Simulation summary

Compound & Space group & Method & Remark & Volume per atom [Å³ per atom] & experiment \\
\hline
Mo$_2$Si$_3$C$_5$ & #44 & DFT (PBEsol) & - & 11.3 & - \\
Cd$_2$Hg$_2$ZnSe$_2$S$_3$ & #8 & HSE06 hybrid DFT & - & 25.8 & - \\
Hf$_2$SnS$_6$ & #162 & PET-OMat-S+D3(BJ) (machine-learned potential) & - & 22.0 & - \\
W2Ga2Al7 & C2/m & r2SCAN meta-GGA & - & 16.0 & - \\
YCo$_3$Ir$_2$ & #191 & DFT (PBEsol) & - & 14.7 & - \\
Ge3O4 & Pbam & r2SCAN meta-GGA & - & 12.9 & - \\
MgCdPt$_3$Si & #160 & SevenNet-0 (machine-learned potential) & - & 16.6 & - \\
BaIrGe & #198 & r2SCAN meta-GGA & - & 25.7 & - \\
MnIr$_3$ & #194 & r2SCAN meta-GGA & not the ground state & 13.9 & - \\
hexagonal moly disilicide & - & vdW-DF3-opt1 & - & 13.5 & MoSi2 (I4/mmm): volume = 13.42 Å³/atom (diffraction) \\
Sr$_2$SnPbH$_{12}$ & #148 & DFT-LDA & - & 10.8 & - \\
CrPd2Au6 & C2/m & PET-OMat-S (machine-learned potential) & not the ground state & 17.0 & - \\
LaYAg$_2$ & #123 & DFT (PBEsol) & - & 24.6 & - \\
hashemite (barium chromate(VI)) & - & CHGNet 0.3.0 (machine-learned potential) & - & 16.5 & volume = 15.38 Å³/atom (diffraction) \\
Li2ScInTe4 & Fdd2 & PET-OMAD-S (machine-learned potential) & - & 25.6 & - \\
YNi$_4$Ga$_2$Al & #166 & PET-OMat-S (machine-learned potential) & - & 14.5 & - \\
Ca$_6$Cu$_2$PdAu$_3$ & #65 & SevenNet-0 (machine-learned potential) & - & 23.3 & - \\
In$_2$F$_3$ & #12 & DFT (PBEsol) & - & 18.0 & - \\
LaPtNi$_2$Pd$_2$ & #65 & MACE-MPA-0 (machine-learned potential) & - & 17.4 & - \\
TaNb5Te8 & Pm & PET-OMat-S (machine-learned potential) & - & 26.6 & - \\
CoPt$_3$Se$_6$ & #148 & r2SCAN meta-GGA & - & 20.3 & - \\
Sb$_3$Se$_2$ & #12 & SG4 & - & 26.5 & - \\
ZnIn2Se3S & Cm & HSE06 hybrid DFT & - & 26.8 & - \\
ZnCd4S2Te3 & Cm & r2SCAN meta-GGA & - & 29.8 & - \\
Ta5Mo4Ni & P4/mmm & MACE-MPA-0 (machine-learned potential) & - & 16.5 & - \\
TiNb3Al6Pt6 & Pmm2 & DFT (PBEsol) & - & 15.4 & - \\
Sc$_2$Pd$_3$Au$_4$ & #12 & DFT-LDA & - & 16.0 & - \\
Sr$_2$TiNbB$_8$ & #71 & DFT (PBEsol) & - & 10.8 & - \\
Mn3Sn & P63/mmc & PET-OMat-S (machine-learned potential) & - & 13.1 & - \\
Sn$_4$SeS$_3$Te$_4$ & #8 & DFT-LDA & doubtful: it relaxed to a cell whose proportions differ from the given one's by over 8% & 26.6 & - \\
Sn$_2$Cd$_3$SeTe$_4$ & #139 & r2SCAN meta-GGA & - & 28.8 & - \\
Ta$_8$Ru & #139 & DFT (PBEsol) & - & 17.1 & - \\